{"compound": "CaLaPd2Sb", "space_group": "No. 44", "method": "r2SCAN", "ΔEf [eV per atom]": -1.0}
{"compound": "Na2LiSi2B6", "space_group": "No. 164", "method": "r2SCAN+rVV10", "atomic volume [Å^3/atom]": 13}
{"compound": "Tl2Mg7Zn15Te24(010)", "space_group": "No. 1", "method": "r2SCAN", "surface energy [J m-2]": 0.3}
{"compound": "PbBi2O4", "space_group": "No. 27", "method": "optB86b-vdW", "ΔEf [eV per atom]": -1.3}
{"compound": "IrAsS", "space_group": "No. 31", "method": "r2SCAN", "modulus of rigidity (G) [GPa]": 106, "modulus of elasticity [GPa]": 264}
{"compound": "hexagonal NiSb(11-23)", "system": "treated as non-magnetic", "method": "PBEsol", "surface energy [J m-2]": 1.1}
{"compound": "Ni6Mo2Sb2O17", "space_group": "No. 155", "method": "r2SCAN+U+rVV10", "ρ [g/cc]": 5.57, "E_hull (compound itself excluded from the hull) [meV/atom]": 58}
{"compound": "Na3TaSe4(110)", "space_group": "No. 217", "method": "r2SCAN+rVV10", "remark": "may be polar", "surface energy [J m-2]": 0.8}
{"compound": "Bi2Te3", "space_group": "No. 164", "observed": "Bi2Te3 (R-3m): volume 33.95 Å³/atom (diffraction)", "method": "r2SCAN+rVV10", "atomic volume [Å^3/atom]": 36}
{"compound": "HfTi2Ru3", "space_group": "No. 164", "method": "r2SCAN", "atomic volume [Å^3/atom]": 15}
{"compound": "orthorhombic CoTe2", "space_group": "Pnnm", "method": "r2SCAN", "maximum local magnetic moment [μB]": 1.17, "saturation magnetic polarisation Js [T]": 0.17, "modulus of the electron spin polarization P(EF) [%]": 100, "lowest energy among non-FM spin configurations, referenced to FM [meV per magnetic atom]": 86.5}
{"compound": "Li3SF", "space_group": "No. 221", "method": "TDDFT on the F centre (PBE0, in an embedded cluster)", "average TD-DFT excitation energy of the F-center absorption band [eV]": 4.74, "lowest F-center absorption energy (TDDFT) [eV]": 4.74, "splitting of the F-center band components at the TD-DFT level [eV]": 0.00}
{"compound": "AcSn3", "space_group": "No. 194", "method": "r2SCAN", "ρ [g/cc]": 8.05, "E_hull (compound itself excluded from the hull) [meV/atom]": 16, "E_coh per atom [eV per atom]": 3.81, "density of states at the Fermi energy [per eV per atom]": 0.46}
{"compound": "Ba2Sc2(B2O5)(BO3)2", "space_group": "No. 15", "method": "r2SCAN", "magnetic moment per atom [Bohr magnetons per atom]": 0.0}
{"compound": "Ba35MgO36", "space_group": "No. 156", "method": "r2SCAN0", "magnetic moment per atom [Bohr magnetons per atom]": 0.0}
{"compound": "YMg2TaO6", "space_group": "No. 7", "method": "r2SCAN", "remark": "without LO-TO splitting", "maximum zone-center phonon frequency (no LO-TO splitting) [cm⁻¹]": 778}
{"compound": "Fe5GaB2", "space_group": "No. 140", "method": "r2SCAN", "maximum local magnetic moment [μB]": 2.60, "saturation magnetic polarisation Js [T]": 1.68, "modulus of the electron spin polarization P(EF) [%]": 19, "lowest energy among non-FM spin configurations, referenced to FM [meV per magnetic atom]": 62}
{"compound": "Ni3Sn8", "space_group": "P4/mmm", "system": "(001) surface", "method": "the study of adsorption in HSE06 (starting from r2SCAN's structures)", "hybrid-DFT (HSE06) adsorption energy for *H [eV]": 0.43}
{"compound": "HgBe3Te4", "space_group": "No. 215", "system": "H in an interstitial position (H_i)", "method": "the study of a defect (r2SCAN+rVV10, against HSE06's band edges)", "defect formation energy for a midgap Fermi level, minimized over the allowed atomic chemical potentials [eV]": 1.76}
{"compound": "cubic LaAlO3", "observed": "LaAlO3 (perovskite, R-3c): formation enthalpy -1801.6 kJ/mol (298 K)", "method": "r2SCAN+rVV10", "ΔEf [eV per atom]": -3.7}
{"compound": "MnAl30SiO48", "space_group": "No. 1", "method": "r2SCAN", "remark": "the magnetic order is undecided", "maximum local magnetic moment [μB]": 4.01, "saturation magnetic polarisation Js [T]": 0.09, "lowest energy among non-FM spin configurations, referenced to FM [meV per magnetic atom]": 0.0}
{"compound": "ThSi(112)", "space_group": "No. 141", "method": "r2SCAN+rVV10", "work function φ [eV]": 3.6}
{"compound": "VAlB4", "space_group": "No. 63", "method": "r2SCAN", "ρ [g/cc]": 4.12, "E_hull (compound itself excluded from the hull) [meV/atom]": 3, "density of states at the Fermi energy [per eV per atom]": 0.03}
{"compound": "LiCa5V3O9", "space_group": "P1", "method": "HSE06", "calculated VBM–CBM gap [eV]": 2.0}